Simulation summary

PBE predicts that Fe9Pt2Co (P4/mmm) has a density of states within about 0.4 eV of the Fermi energy of 0.783 states/eV per atom, a near-E$_F$ spin polarization of -48.40 % and a max. atomic spin moment m$_s$ of 2.833 Bohr magnetons. PBE gives β-NaFeO2-type magnesium silicon nitride (+0.5% biaxial strain in the (010) plane) a longest N bond length in the first coordination shell of 1.774 Å and a strain perpendicular to the (010) plane of -0.405 %. WC predicts that HfCo5NiGe6 (Cmm2) (at 10 GPa) has a density of states within about 0.4 eV of the Fermi energy of 0.677 states/eV per atom and a max. atomic spin moment m$_s$ of 0.000 Bohr magnetons. PBE gives TiVO4 (Cmmm) (+1% biaxial strain in the (001) plane) a unit cell dimension a of 6.583 Å, a unit cell dimension b of 6.644 Å, a unit-cell edge length c of 2.889 Å, a D$_{calc}$ of 4.279 g/cc, an average distance from each atom to its closest neighbor of 1.936 Å and a smallest first-neighbour distance of oxygen of 1.927 Å. PET-OMat-S (machine-learned potential) predicts that Ge3Si (Cm) has a V/N of 22.9 Å^3/atom. PBE predicts that Tm2FeSi2 (C2/m) has a unit cell dimension a of 10.32 Å, a unit cell dimension b of 4.108 Å, a unit-cell edge length c of 9.832 Å and an angle between the a and c axes of the conventional cell of 119.1 deg. GFN1-xTB (tight binding) gives trigonal GaAl$_5$P$_6$ (P31m, trigonal) (+0.8% biaxial strain in the (0001) plane) (remark: without LO-TO splitting) a highest optical phonon frequency at Γ of 370 cm^-1. PET-OMAD-S+D3(BJ) (machine-learned potential) predicts that hexagonal MoSSe (P-6m2, hexagonal) (+3% biaxial strain in the (0001) plane) has a strain energy of 24.23 meV atom⁻¹ and a mean in-plane stress (negative in compression) of 7.120 GPa. LDA gives hexagonal CrHfN$_2$ (P-6m2, hexagonal) a mean Fermi velocity ⟨v$_F$⟩ of 1.682 10⁵ m/s. PBEsol gives cubic CoTi (Pm-3m, cubic) (+0.75% biaxial strain in the (001) plane) a V/N of 12.7 Å^3/atom. PBE predicts that trigonal Cd$_2$SrSb$_2$ (P-3m1, trigonal) has a density of states within about 0.2 eV of the Fermi energy of 0.029 states/eV per atom. Experimentally, MoS2 (R3m) has a volume of 17.68 Å³/atom (diffraction). GFN1-xTB (tight binding) gives rhombohedral moly disulfide (remark: doubtful: it relaxed to a cell whose proportions differ from the given one's by over 8%) a V/N of 17.8 Å^3/atom. PBE+D3 predicts that thortveitite-type cadmium diarsenate (C2/m, monoclinic) has a calculated band gap of 1.74 eV. HSE06@PBE gives WMo3S8 (Pmm2) (-1% biaxial strain in the (010) plane) a calculated band gap of 1.41 eV. PBEsol predicts that hexagonal Sc$_2$CO (P-6m2, hexagonal) has a V/N of 13.8 Å^3/atom. Measurements on InN (P63mc) find a C12 of 104 GPa (wurtzite, 300 K). Measurements on InN (P63mc) find a C11 of 225 GPa (film, grazing-incidence inelastic x-ray scattering), a C13 of 108 GPa (film, grazing-incidence inelastic x-ray scattering) and a C33 of 265 GPa (film, grazing-incidence inelastic x-ray scattering). PBE gives wurtzite indium mononitride (P6$_3$mc, hexagonal) (remark: doubtful) a VRH shear modulus G of 51.57 GPa, a Hill-averaged Young's modulus of 135.5 GPa, a C$_{11}$ of 197.3 GPa, a C$_{12}$ of 94.30 GPa, a C$_{13}$ of 75.84 GPa and a C$_{33}$ of 204.7 GPa. PBE predicts that tetragonal CdMg$_2$SbCl$_3$ (P4/mmm, tetragonal) (on the lattice of Mg2CdAsCl3) has a C$_{33}$ of 152.1 GPa and a C$_{44}$ of 21.22 GPa. PBE+D3(BJ) gives monoclinic GaIn$_3$S$_4$ (Pm, monoclinic) a bulk modulus B$_0$ of 31 GPa. PBE gives cubic TaSTe (F-43m, cubic) a V/N of 25.1 Å^3/atom. LDA predicts that AsSb3SeTe5 (Cm) has a calculated band gap of 0.00 eV. SevenNet-0 (machine-learned potential) gives orthorhombic SiSn$_2$GeO$_8$ (Cmm2, orthorhombic) a bulk modulus B$_0$ of 193 GPa. PBE predicts that MgGeN2 (P3m1) (+1% biaxial strain in the (0001) plane, other dimensions held) has an average distance from each atom to its closest neighbor of 1.903 Å, a smallest first-neighbour distance of nitrogen of 1.779 Å and a longest N bond length in the first coordination shell of 2.180 Å. GW (G₀W₀@PBE) predicts that trigonal ZnMgSSe (P3m1, trigonal) has a calculated band gap of 3.29 eV. PBEsol gives monoclinic AlInB$_2$Sb$_4$ (Cm, monoclinic) (-3% biaxial strain in the (001) plane) a longest Sb bond length in the first coordination shell of 2.672 Å and a strain perpendicular to the (001) plane of 2.724 %. LDA gives monoclinic PdPt$_2$TiSi$_4$ (Pm, monoclinic) a ΔH$_f$ of -0.65 eV per atom. r2SCAN gives monoclinic NbTaVC$_3$ (C2/m, monoclinic) (C2/m order with 67% unlike pairs) a unit cell dimension a of 15.96 Å, a unit cell dimension b of 3.103 Å, a unit-cell edge length c of 5.391 Å, a D$_{calc}$ of 9.532 g/cc, an average distance from each atom to its closest neighbor of 2.139 Å and an angle between the a and c axes of the conventional cell of 109.6 deg. r2SCAN predicts that cubic NiTaSi (F-43m, cubic) (on the lattice of VNiSi) has a calculated band gap of 0.00 eV. PBEsol gives spinel CuGa2O4 (Fd-3m) (remark: not the ground state) a max. atomic spin moment m$_s$ of 0.563 Bohr magnetons. PBEsol gives monoclinic SnGe$_3$Te$_4$ (Cm, monoclinic) a ΔH$_f$ of -0.14 eV per atom. Experiment gives HfSe2 (P-3m1) a band gap of 1.1 eV. HSE03 predicts that 1T-hafnium(IV) selenide (P-3m1, trigonal) has a calculated band gap of 0.71 eV. In the lab, unstrained Ni3S2 (R32) shows a band gap of 0 eV (a metal, no gap). rev-vdW-DF2 predicts that Ni3S2 (R32) (-3% biaxial strain in the (0001) plane) has a calculated band gap of 0.00 eV. PET-OMat-S (machine-learned potential) gives trigonal ZnCdSSe (P3m1, trigonal) a lowest Γ-point phonon frequency excluding acoustic modes (imaginary reported as negative) of 47.98 cm^-1.